Computed values

[DFT (r2SCAN)] Y4BCF [R-3m]: degree of current spin polarization (negative when minority-spin dominated) = 0.0 %, lowest plasma frequency ωp along any direction = 0.20 eV, plasma frequency maximized over polarization directions = 2.14 eV, ρ × λ = 49.4 10⁻¹⁶ Ω m², minimum ρλ over the transport axes = 33.2 10⁻¹⁶ Ω m², root mean square Fermi velocity = 2.80 10⁵ m/s
[r²SCAN+rVV10] K5Ti3O6F5 [P21]: lowest zone-center optical phonon frequency = 19 cm⁻¹, frequency of the highest optical mode at the Γ point (LO–TO splitting included) = 908 cm⁻¹
[r²SCAN+rVV10] Ir6Sn5B2 [#189]: average volume per atom = 16.4 Å³ per atom; vs experiment: volume = 16.18 Å³/atom (diffraction)
[scattering in proportion to the density of states in r²SCAN with spin-orbit coupling] CaAuAs [#216], temperature: 300: undoped Seebeck coefficient at 300 K (scattering rate proportional to the DOS) = 42 μV/K